{"compound": "CaCd2", "space_group": "P63/mmc", "method": "DFT (r2SCAN)", "volume [Å3/atom]": 24.9}
{"compound": "ordered ZrTiSb0.5As0.5", "space_group": "I4mm", "method": "DFT (r2SCAN)", "volume [Å3/atom]": 19.1}
{"compound": "InCuPd2", "space_group": "Pmmn", "method": "DFT (r2SCAN)", "volume [Å3/atom]": 15.2}
{"compound": "NiCs2O3", "space_group": "Cmcm", "system": "ISPIN = 1", "method": "DFT (r2SCAN)", "volume [Å3/atom]": 22.8}
{"compound": "Bi3Ba4LiO12", "space_group": "Im-3m", "method": "hybrid DFT (HSE06)", "volume [Å3/atom]": 15.2}
{"compound": "Te2Br", "space_group": "C2/m", "method": "rev-vdW-DF2", "volume [Å3/atom]": 34.5, "expt.": "Te2Br (Pnma): volume 31.98 Å³/atom (diffraction)"}
{"compound": "chromium difluoride (CrF2)", "space_group": "I4/mmm", "method": "DFT (r2SCAN)", "volume [Å3/atom]": 78.2, "expt.": "CrF2 (P21/c): volume 12.96 Å³/atom (diffraction)"}
{"compound": "MgIn2Te4", "space_group": "I-4", "method": "DFT (PBE)", "volume [Å3/atom]": 37.0}